Simulation summary

crystal, symmetry, method, remark, result, observed
Tl2Pd3S4, "Fmmm, #69", DFT (r2SCAN), -, density 6.96 g/cm³; energy above competing phases 19 meV/atom; cohesive energy 3.60 eV/atom, -
BaAl(BO3)F2, "P6_3/m, #176", hybrid DFT (HSE06), -, calculated band gap 8.30 eV, BaAl(BO3)F2 (P-62c): optical gap 7.52 eV (UV absorption edge)
HfZrSe2S4, "Pm, #6", evGW0 from PBE, -, least direct gap by evGW0 1.68 eV, -
ZnTi(BO3)2, "R-3, #148", r2SCAN+rVV10, without LO-TO splitting, highest zone-center phonon frequency 1221 cm-1, -
Yb2PbH2, I4/mmm, DFT (r2SCAN), -, density 10.16 g/cm³; energy above competing phases -79 meV/atom; cohesive energy 3.07 eV/atom; states at Fermi level 1.48 per eV per atom, -
Rb2TlSbI6, I4/m, r2SCAN+rVV10, -, mean electron effective mass 0.19 m_e, -
KBr2Cl, "P2_1/m, #11", DFT (r2SCAN), -, "electronic permittivity 4.09; lowest optical vibration at Γ 32 cm⁻¹; highest vibration at Γ, with the longitudinal shift 247 cm⁻¹", -
GeSiAs2O7, "P1, #1", r2SCAN+rVV10, -, energy above competing phases 77 meV/atom, -